Compound & Symmetry & Functional & Remark & Result & lab value \\
\hline
CuAlGeSe4 & I-4 & HSE06 & - & computed band gap 2.1 eV & CuAlGeSe4 (tetragonal): band gap = 2.34 eV \\
tetragonal Ba₃O₇V₂ & I4/mmm & r²SCAN+U & - & magnetic moment 0.0 μB per atom & - \\
monoclinic Cl₂I₂K₂Sn & C2/m & r²SCAN+rVV10 & - & band centre from the valence band top (filled shells, I 5p) -1.99 eV; electrons per atom (filled shells, Cl 3p) 5.7; band centre from the valence band top (filled shells, Cl 3p) -2.45 eV & - \\
La(SO4)(OH) & P21/c & r2SCAN & - & quadrupole coupling size (H) 0.282 MHz; highest NQR line (H) 0.213 MHz; field gradient Vzz (S) 1.51 ×10²¹ V/m²; field gradient's asymmetry (S) 0.52; quadrupole coupling size (S) 2.54 MHz; highest NQR line (S) 1.33 MHz & - \\
monoclinic C₄H₆CuN₈ & P2₁/c & r²SCAN+rVV10 & - & formation energy 0.0 eV per atom & - \\
tetragonal Ag₂Pd₉Sn & P4/mmm & r2SCAN & - & computed band gap with spin-orbit coupling 0.00 eV & - \\
triclinic C₁₅H₁₄N₃O₂Pd & P1̄ & HSE06 & - & computed least direct gap 2.58 eV; computed band gap with spin-orbit coupling 2.51 eV & - \\
tetragonal AgTi₂ & I4/mmm & r2SCAN & - & mean Bader charge (Ag) -1.00 e & - \\
monoclinic RuSc₂Sn₂ & C2/m & r2SCAN & - & mean Bader charge (Sc) 1.53 e; mean Bader charge (Ru) -1.53 e; mean Bader charge (Sn) -0.76 e & - \\
tetragonal GaMg₃Pd₄ & I4/mmm & r2SCAN & - & field gradient Vzz (Pd) 2.00 ×10²¹ V/m²; field gradient's asymmetry (Pd) 0.61; quadrupole coupling size (Pd) 32.0 MHz; highest NQR line (Pd) 9.01 MHz; field gradient Vzz (Ga) -0.28 ×10²¹ V/m²; field gradient's asymmetry (Ga) 0.00 & - \\
hexagonal Al₉Co₂Sr & P6/mmm & r2SCAN & metallic, and in good metals electrons carry most of the heat & electronic thermal conductivity by Wiedemann Franz at 300 K 60 W/(m K); bulk over shear modulus 1.35; longitudinal sound speed 7.11 km/s; transverse sound speed 4.34 km/s; mean sound speed 4.79 km/s; Debye temperature 551 K; minimum lattice thermal conductivity 1.3 W/(m K) & Debye temperature = 436 K (calorimetric, relaxation calorimetry) \\
tetragonal Ni₅TiZn₂ & I4/mmm & r2SCAN & - & volume 12 Å³ per atom & - \\